Computed values

r2SCAN run on PdIn (Pm-3m), Pd-site Mo, substituted fraction x = 1/16 finished: electronic DOS in a window of about ±0.4 eV centered on the Fermi energy = 0.329 states/eV per atom
PBEsol run on Al3C (R-3m), Ga substituting for Al (12-fold site), 1 in 21 finished: electronic DOS in a window of about ±0.4 eV centered on the Fermi energy = 0.242 states/eV per atom
r2SCAN run on Zr3Ni4Si2 (P31m), neutral Zr vacancy, 27 atoms/cell finished: electronic DOS in a window of about ±0.4 eV centered on the Fermi energy = 0.747 states/eV per atom
LDA run on BiGaSnTe (R3m), Sn-site Si, substituted fraction x = 1/7 finished: electronic DOS in a window of about ±0.4 eV centered on the Fermi energy = 0.121 states/eV per atom
WC run on MgPd2Cu (P4/mmm) finished: electronic DOS in a window of about ±0.4 eV centered on the Fermi energy = 0.275 states/eV per atom
PBEsol run on In2SbTe (P4/mmm), neutral In vacancy (next to 4 Sb and 2 Te), 32 atoms/cell finished: electronic DOS in a window of about ±0.4 eV centered on the Fermi energy = 0.399 states/eV per atom
r2SCAN run on Nb5MoSn2 (P-4m2) finished: electronic DOS in a window of about ±0.4 eV centered on the Fermi energy = 0.966 states/eV per atom
r2SCAN+SOC run on Ru2ZnAl3 (P4/mmm) finished: electronic DOS in a window of about ±0.4 eV centered on the Fermi energy = 0.271 states/eV per atom
r2SCAN run on Pd2AuZn (P4/mmm), Cu substituting for Au, 1 in 8 finished: electronic DOS in a window of about ±0.4 eV centered on the Fermi energy = 0.247 states/eV per atom
LDA (VWN) run on molybdenum phosphide (P3m1), Mo-site Hf, substituted fraction x = 1/18 finished: electronic DOS in a window of about ±0.4 eV centered on the Fermi energy = 0.436 states/eV per atom
LDA run on ZrV6Mn2 (C2/m) finished: electronic DOS in a window of about ±0.4 eV centered on the Fermi energy = 1.086 states/eV per atom
BEEF-vdW run on Ti3Pt2Ni (P2_1/m) finished: electronic DOS in a window of about ±0.4 eV centered on the Fermi energy = 0.988 states/eV per atom
LDA run on Ti5Si3O (P6_3/mcm) finished: electronic DOS in a window of about ±0.4 eV centered on the Fermi energy = 0.558 states/eV per atom
optPBE-vdW run on HfNi6Ga6 (C2/m), Ga-site Zn (site 3 of 3), substituted fraction x = 1/12 finished: electronic DOS in a window of about ±0.4 eV centered on the Fermi energy = 0.591 states/eV per atom
HSE06 run on VWAs8 (C2) finished: electronic DOS in a window of about ±0.4 eV centered on the Fermi energy = 0.267 states/eV per atom
r2SCAN run on SrNi2Al9 (P6/mmm), Cu substituting for Ni, 1 in 12 finished: electronic DOS in a window of about ±0.4 eV centered on the Fermi energy = 0.333 states/eV per atom
PBEsol run on CaScHf2N4 (Imma), neutral Hf vacancy (site 2 of 2), 32 atoms/cell finished: electronic DOS in a window of about ±0.4 eV centered on the Fermi energy = 0.137 states/eV per atom
r2SCAN run on VMo4Si10 (I4/mmm), Si-site Sb (site 5 of 5), Sb doping level: 10% finished: electronic DOS in a window of about ±0.4 eV centered on the Fermi energy = 0.164 states/eV per atom
PBEsol run on TiRu4Al3 (I4/mmm), Ru-site Mn, substituted fraction x = 1/16 finished: electronic DOS in a window of about ±0.4 eV centered on the Fermi energy = 0.646 states/eV per atom, DOS spin polarization near E_F = -4.71 %, total magnetic moment per cell = 3.121 μB, highest spin moment of any atom = 2.783 μB
HISS run on Sr6Sb3O2 (I4/mmm) finished: electronic DOS in a window of about ±0.4 eV centered on the Fermi energy = 0.510 states/eV per atom
r2SCAN run on CrAu12In3 (P4/mmm) finished: electronic DOS in a window of about ±0.4 eV centered on the Fermi energy = 0.342 states/eV per atom, DOS spin polarization near E_F = -1.16 %, highest spin moment of any atom = 4.026 μB
LDA run on awaruite (FeNi3) finished: electronic DOS in a window of about ±0.4 eV centered on the Fermi energy = 0.821 states/eV per atom, DOS spin polarization near E_F = -60.77 %, highest spin moment of any atom = 2.979 μB [observed: ordered moment 2.97 μB (for Fe, neutron diffraction)]
PBEsol run on W2Ru3Ir3 (Pm), neutral W-on-Ir antisite defect (site 1 of 3), 32 atoms/cell finished: electronic DOS in a window of about ±0.4 eV centered on the Fermi energy = 0.631 states/eV per atom
HSE06 run on IrGaO4 (I4_1md), O-site C (next to 2 Ga and 1 Ir), C doping level: 6.25% finished: electronic DOS in a window of about ±0.4 eV centered on the Fermi energy = 0.135 states/eV per atom